DFT results

Compound, Space group, System, Method, Remark, Average volume per atom [Å^3/atom], observed
C₆Cl₄O₂, P2₁/c, (001)-plane biaxial strain: -0.75%, r2SCAN+D3(BJ), -, 16.5, "unstrained C6Cl4O2 (P21/c): volume 16.71 Å³/atom (123 K, diffraction)"
InAlTe₂, I4/mcm, -, PBEsol, -, 28.8, -
RbAsH₄, C2, -, PBEsol, -, 17.2, -
BaSrRhH5, Imm2, -, vdW-DF-cx, -, 14.5, -
R-phase NiTi, P-3, -1% uniaxial deformation along [0001], PBEsol, -, 13.1, unstrained NiTi (P-3): volume 13.66 Å³/atom (diffraction)
MoFe7, P-6m2, -, r2SCAN, doubtful: it relaxed to a cell whose proportions differ from the given one's by over 8%, 12.5, -
Sc₄Te₃S₄, C2/m, -, r2SCAN, -, 23.9, -
Al₄NP₂As, Pm, -, r2SCAN, -, 17.9, -